{"compound": "Na2ScCrSe4", "space_group": "No. 10", "system": "point defect S_Se (next to 1 Cr, 3 Na and 2 Sc), on 1 of 16 sublattice sites", "method": "DD-r2SCANH", "calculated maximum gap around the Fermi energy [eV]": 1.469, "calculated electronic gap between occupied and empty levels [eV]": 1.469, "net spin magnetisation per cell [μB]": 12, "highest spin moment of any atom [μB]": 3.149}
{"compound": "Al2O3", "space_group": "No. 194", "system": "point defect Va_Al^0 (5-fold site), 40-site supercell", "measured": "undoped Al2O3 (sapphire, R-3c): band gap = 9.0 eV", "method": "vdW-DF-C09", "calculated maximum gap around the Fermi energy [eV]": 4.027, "calculated electronic gap between occupied and empty levels [eV]": 0.000}
{"compound": "Hf5S6Se2Te2", "space_group": "No. 8", "system": "point defect Va_S^0 (site 3 of 6), 30-site supercell", "method": "vdW-DF2", "calculated maximum gap around the Fermi energy [eV]": 0.299, "calculated electronic gap between occupied and empty levels [eV]": 0.000}
{"compound": "CsGaS3", "space_group": "No. 14", "system": "point defect Ge_Ga, on 1 of 8 sublattice sites", "measured": "undoped CsGaS3 (P21/c): band gap = 2.78 eV (powder, optical absorption edge)", "method": "DFT-HSE06", "calculated maximum gap around the Fermi energy [eV]": 1.502, "calculated electronic gap between occupied and empty levels [eV]": 1.099, "net spin magnetisation per cell [μB]": 1, "highest spin moment of any atom [μB]": 0.184}
{"compound": "LiSc2RuO6", "space_group": "No. 14", "system": "point defect Va_O^0 (site 2 of 3), 40-site supercell", "method": "M06-SX", "remark": "not the ground state", "calculated maximum gap around the Fermi energy [eV]": 1.609, "calculated electronic gap between occupied and empty levels [eV]": 1.609, "net spin magnetisation per cell [μB]": 10, "highest spin moment of any atom [μB]": 2.248}
{"compound": "MgCdHgTe3", "space_group": "No. 115", "system": "point defect In_Cd, on 1 of 4 sublattice sites", "method": "optB88-vdW", "calculated maximum gap around the Fermi energy [eV]": 0.353, "calculated electronic gap between occupied and empty levels [eV]": 0.000}
{"compound": "Sr4FeSbO8", "space_group": "Cmmm", "method": "DFT-r2SCAN", "remark": "not the ground state", "calculated maximum gap around the Fermi energy [eV]": 1.221, "calculated electronic gap between occupied and empty levels [eV]": 1.221}
{"compound": "CaTiGeO5", "space_group": "No. 15", "system": "point defect Ga_Ge, on 1 of 4 sublattice sites", "method": "vdW-DF-C09", "calculated maximum gap around the Fermi energy [eV]": 2.690, "calculated electronic gap between occupied and empty levels [eV]": 0.000}
{"compound": "Rb2PoCl6", "space_group": "No. 87", "method": "DFT-PBEsol", "calculated maximum gap around the Fermi energy [eV]": 3.273, "calculated electronic gap between occupied and empty levels [eV]": 3.273}
{"compound": "ordered Mg0.75Zn0.25O", "space_group": "No. 12", "system": "point defect Zn_i^0, 32-site supercell", "method": "WC", "calculated maximum gap around the Fermi energy [eV]": 1.861, "calculated electronic gap between occupied and empty levels [eV]": 0.785}
{"compound": "Cd4AlZn7S12", "space_group": "No. 156", "system": "middle impurity pair", "method": "BEEF-vdW", "calculated maximum gap around the Fermi energy [eV]": 1.323, "calculated electronic gap between occupied and empty levels [eV]": 0.000}
{"compound": "GeI2", "space_group": "No. 186", "system": "point defect Au_Ge, on 1 of 8 sublattice sites", "measured": "undoped GeI2 (P-3m1): band gap = 2.59 eV (optical measurement)", "method": "DFT (LDA)", "calculated maximum gap around the Fermi energy [eV]": 1.521, "calculated electronic gap between occupied and empty levels [eV]": 0.000}
{"compound": "Ga2AlN3", "space_group": "No. 6", "measured": "Ga2AlN3 (alloy, P63mc): band gap = 4.09 eV (film, photoluminescence peak)", "method": "DFT-PBEsol", "calculated maximum gap around the Fermi energy [eV]": 2.343, "calculated electronic gap between occupied and empty levels [eV]": 2.343}
{"compound": "InGa3P2As2", "space_group": "P-4m2", "system": "neutral H interstitial, 32-atom cell", "method": "DFT-PBEsol", "calculated maximum gap around the Fermi energy [eV]": 0.605, "calculated electronic gap between occupied and empty levels [eV]": 0.000}
{"compound": "In2Ga5As2Sb5", "space_group": "No. 44", "method": "r2SCANh", "calculated maximum gap around the Fermi energy [eV]": 0.338, "calculated electronic gap between occupied and empty levels [eV]": 0.338}
{"compound": "scheelite-type CaWO4", "system": "point defect Fe_W, 12.5% Fe-doped", "method": "PBE0", "calculated maximum gap around the Fermi energy [eV]": 4.283, "calculated electronic gap between occupied and empty levels [eV]": 4.283, "net spin magnetisation per cell [μB]": 2, "highest spin moment of any atom [μB]": 1.520}